Computed values

Calculations on the (0001) surface of La3Co3Bi in P63/m (6.3 Å film) with PBEsol+DMFT yield a largest lasting moment of a d shell in the paramagnet of 0.198 μB, a largest instantaneous moment of a d shell of 1.428 μB and a mass enhancement of the quasiparticles of 1.286.

With HISS, we obtain for Sr substituting for Mg in wolframite-type MgWO4 in P2/c (1 in 4) a calculated widest gap near the Fermi level of 5.715 eV and a calculated gap between filled and empty levels of 5.715 eV. Experimentally, undoped MgWO4 (P2/c) has a band gap of 4.95 eV (77 K, excitation threshold of thermally stimulated luminescence).